Simulation summary

compound  space group  system  method  volume [Å³ per atom]  experiment
SnPbSeTe  P4/mmm  +1% uniaxial strain along [110]  PBE  32.5  -
ordered PbHf₀.₅Ti₀.₅O₃  P4/mmm  at 3 GPa  SevenNet-0 (machine-learned potential)  13.3  -
Ge3Si13  Cm  +1.6% biaxial strain in the (001) plane  Tersoff (force field)  20.9  -
ordered NaBr₀.₇₅Cl₀.₂₅  Pm-3m  at 1.5 GPa  PBEsol  23.7  -
γ′-Ni₄N  -  +1% biaxial strain in the (110) plane  PBEsol  10.0  -
FeAsCl  Pmn2₁  at 5 GPa  PBEsol  15.0  -
Y₂O₃  R-3c  -  RPBE  15.1  Y2O3 (Ia-3): volume = 14.91 Å³/atom (diffraction)
TaOS  Cmmm  -  PET-OMat-S (machine-learned potential)  15.6  -
Cu₁₁Ag₃Co₂  P3m1  -1.6% uniaxial strain along [0001]  LDA  11.9  -
PbSc₂Te₄  Pnma  -  PBE  31.2  -
TaNbO5  Pmn21  +1.6% biaxial strain in the (001) plane  PBE  14.5  -
ordered MoGe₀.₅Si₁.₅  Aem2  -  PET-OMAD-S (machine-learned potential)  13.7  -
TiSiC₂  P3m1  -  PET-OMAD-S (machine-learned potential)  11.6  -
ilmenite-type MgSnO3  R-3  -  r²SCAN  11.3  -
Sn3GeSi2N8  Pm  +1.6% biaxial strain in the (010) plane  SevenNet-0 (machine-learned potential)  14.5  -
BiRh₂Zr₂Sb  R3m  -  PBE  21.7  -
CdCuO2  R3m  -  PBE  14.2  -
TiNb3Li4  Im-3m  -3% biaxial strain in the (111) plane  PBE  14.8  -
ordered K₀.₅Li₀.₅S  P3m1  -  PBE  24.9  -
Si5C3Ge2  Cm  +2.4% uniaxial strain along [001]  PBEsol  13.9  -
In2Ga3AlAs6  Cm  +1.5% biaxial strain in the (001) plane  PBEsol  24.9  -
Al₂Sc₂YN₅  R3m  -  MACE-MPA-0+D3(BJ) (machine-learned potential)  10.6  -
AuAg  P-6m2  -  EAM (force field)  16.8  -
ordered In₀.₂₅Ga₀.₇₅P₀.₇₅As₀.₂₅  Cm  -2% biaxial strain in the (001) plane  GFN1-xTB (tight binding)  22.8  -
MgZn2Te3  Cm  +2% uniaxial strain along [100]  PBEsol  29.9  -
AgPt  P6₃/mmc  -  TPSS  16.0  -
VFeSi  F-43m  -  PET-OMat-S (machine-learned potential)  13.6  -
ordered LiInSi₀.₅Ge₁.₅O₆  P1  -  PBE  12.4  -
Sn₂C₃  R3m  -  rev-vdW-DF2  14.4  -
MnS  P6₃/mmc  -  WC  15.1  MnS (F-43m): volume = 21.95 Å³/atom (diffraction)
Al₃Rh  P4/mmm  -  PBEsol  15.0  -
monoclinic CoSb₂  -  -  PBE  20.4  -